Formula & Symmetry & Theory & Result & expt. \\
\hline
ReBr3 & P21/m & HSE & calculated lowest direct bandgap 1.53 eV; calculated electronic band gap Eg with SOC included 1.51 eV & - \\
Cu2S2Se2SiZn & P-4c2 & r2SCANh & calculated lowest direct bandgap 1.87 eV; calculated electronic band gap Eg with SOC included 1.84 eV; density 4.72 g/cm3; energy relative to competing phases 14 meV atom⁻¹ & - \\
Na2SbAsTe4 & P2/m & HSE & calculated lowest direct bandgap 1.32 eV; calculated electronic band gap Eg with SOC included 0.79 eV & - \\
GeO3Zn & Pnma & r2SCANh & calculated lowest direct bandgap 3.86 eV; calculated electronic band gap Eg with SOC included 3.86 eV; density 6.74 g/cm3; energy relative to competing phases 101 meV atom⁻¹ & - \\
rutile F2Mg & - & HSE & calculated lowest direct bandgap 9.54 eV & band gap = 12.0 eV \\
Sr2CdWO6 & P21/c & HSE & calculated lowest direct bandgap 4.74 eV & - \\
LiO4RbSc2 & P6_3/mmc & HSE & calculated lowest direct bandgap 5.90 eV; density 4.16 g/cm3 & - \\
Sr2Am2O5 & Cmcm & HSE & calculated lowest direct bandgap 2.62 eV & - \\
BO4V & I-4 & HSE & calculated lowest direct bandgap 4.55 eV & - \\
CdHg4S5 & P3m1 & HSE & calculated lowest direct bandgap 0.66 eV & - \\
Al3GaO6 & Imm2 & HSE & calculated lowest direct bandgap 5.51 eV; density 4.30 g/cm3; energy relative to competing phases 12 meV atom⁻¹ & Al3GaO6 (alloy, R-3c): band gap = 7.88 eV (film, XPS energy-loss onset) \\
AsI3 & R-3 & HSE & calculated lowest direct bandgap 2.89 eV & - \\
Bi3CrGeO12V & P2_1/m & HSE & calculated lowest direct bandgap 3.01 eV & - \\
As2CdLa2P2 & P-1 & r²SCAN & calculated lowest direct bandgap 0.52 eV & - \\
O9Ta2Th2 & C222_1 & HSE & calculated lowest direct bandgap 4.95 eV & - \\
BeGa2N2 & P3m1 & HSE & calculated lowest direct bandgap 3.07 eV & - \\
Mo2SiSe2S4 & Cmm2 & HSE & calculated lowest direct bandgap 2.27 eV; calculated electronic band gap Eg with SOC included 2.10 eV & - \\
Li3AsSe4 & I-42m & r2SCANh & calculated lowest direct bandgap 2.40 eV; density 3.59 g/cm3; energy relative to competing phases 12 meV atom⁻¹ & - \\
CsCu2VS4 & Ama2 & HSE & calculated lowest direct bandgap 2.31 eV; calculated electronic band gap Eg with SOC included 2.15 eV & - \\
MgNbIrZn & F-43m & HSE & calculated lowest direct bandgap 1.64 eV; calculated electronic band gap Eg with SOC included 1.24 eV & - \\
BaCu2O4 & Fmmm & r2SCAN+U & calculated lowest direct bandgap 1.57 eV & - \\
scheelite-type NaO4Re & - & HSE & calculated lowest direct bandgap 5.05 eV & - \\
NbO(AsO4) & P4/n & HSE & calculated lowest direct bandgap 4.97 eV; calculated electronic band gap Eg with SOC included 4.74 eV & - \\
HgMnO6Te & P312 & HSE & calculated lowest direct bandgap 3.05 eV & - \\
CdO4Zn3 & P-43m & HSE & calculated lowest direct bandgap 1.90 eV; density 5.98 g/cm3; energy relative to competing phases 41 meV atom⁻¹ & CdO4Zn3 (alloy, P63mc): band gap = 2.46 eV (film, near-band-edge luminescence) \\
MgPtO2(OH)2 & C2/m & HSE & calculated lowest direct bandgap 3.60 eV & - \\
NaCa3GaAs2Te2 & P21/c & HSE & calculated lowest direct bandgap 1.92 eV; calculated electronic band gap Eg with SOC included 1.74 eV & - \\
GeO5Sc2 & C2/c & HSE & calculated lowest direct bandgap 6.18 eV & - \\
MgBe2Te2Se & P3m1 & HSE & calculated lowest direct bandgap 3.11 eV; calculated electronic band gap Eg with SOC included 2.78 eV & - \\
CdCu2GeSe3Te & Cm & HSE & calculated lowest direct bandgap 0.79 eV; calculated electronic band gap Eg with SOC included 0.67 eV & - \\
elpasolite Br6Cs2NaSc & Fm-3m & HSE & calculated lowest direct bandgap 4.54 eV; calculated electronic band gap Eg with SOC included 4.43 eV & - \\
Na2O6PaTa & P2_1/c & HSEsol & calculated lowest direct bandgap 5.28 eV; calculated electronic band gap Eg with SOC included 4.94 eV; density 7.19 g/cm3; energy relative to competing phases 40 meV atom⁻¹ & - \\